Computed values

[PET-OMAD-S (machine-learned potential)] Cu3Au-type TiZn₃: mean atomic volume = 14.3 Å³/atom; vs expt.: volume 15.20 Å³/atom (diffraction)
[PBE0@PBE] Ag₂AlGaSe₄ [#121]: calculated energy gap = 1.78 eV
[r2SCAN] ordered Hf₀.₂₅Ti₀.₇₅Si [#6], +1% equibiaxial strain in (001): mean atomic volume = 15.5 Å³/atom
[PBEsol] ordered GaAs₀.₅Sb₀.₅ [#31]: bulk modulus K = 58 GPa